Calculated properties

- ordered W₀.₇₅Mo₀.₂₅O₂, ultrathin sheet: PBEsol mean nearest-neighbour distance 2.032 Å, thickness between the outermost atoms 2.458 Å, lattice parameter a 5.623 Å, average of the 3 shortest interatomic distances from the O site 2.036 Å
- rhombohedral W₃Ta₄ (R3̄m, no. 166): r²SCAN mean atomic volume 17.6 Å³/atom
- NiO (nickel oxide), ultrathin sheet, -0.75% biaxial strain in its plane: PBE net magnetization 0.52 μ_B/atom
- α-tin: r²SCAN mean atomic volume 35.4 Å³/atom; vs experimental value: volume 34.19 Å³/atom (diffraction)
- alumotantite (aluminum tantalate), +1.6% biaxial strain in the (010) plane, other dimensions held: MACE-MPA-0 (machine-learned potential) (remark: without LO-TO splitting) highest-frequency Γ mode without LO–TO splitting 779 cm^-1
- tetragonal TiNb₂MoCo₈ (P4̄m2, no. 115), +2% biaxial strain in the (100) plane, other dimensions held: PBE (remark: doubtful) strain energy per atom 13.30 meV per atom
- orthorhombic ordered W₀.₂₅Mo₀.₇₅S₂ (Pmm2, no. 25): GFN1-xTB (tight binding) (remark: doubtful: it relaxed to a cell whose proportions differ from the given one's by over 8%; without LO-TO splitting) highest-frequency Γ mode without LO–TO splitting 428 cm^-1
- tetragonal CsYCdN₂ (P4̄m2, no. 115): PBEsol (remark: doubtful: the gap is so narrow that the bands may be inverted) directionally averaged hole effective mass (harmonic mean) 1.596 m0
- GaSe (C2/m): PET-OMat-S+D3(BJ) (machine-learned potential) minimum optical phonon frequency ω_min at the Γ point (imaginary modes negative) 93.51 cm^-1
- tetragonal ordered Ba₀.₅Ca₀.₅SnO₃ (P4mm, no. 99): PBE calculated energy gap 0.65 eV
- face-centered cubic lead: LAK electronic density of states at the Fermi level N(E_F) 0.525 states/eV per atom, avg. Fermi velocity v_F 13.00 10⁵ m/s
- monoclinic Na₂LiSb₃S₆ (P2/m, no. 10): PET-MAD-S 1.6 (machine-learned potential) (remark: without LO-TO splitting) highest-frequency Γ mode without LO–TO splitting 341 cm^-1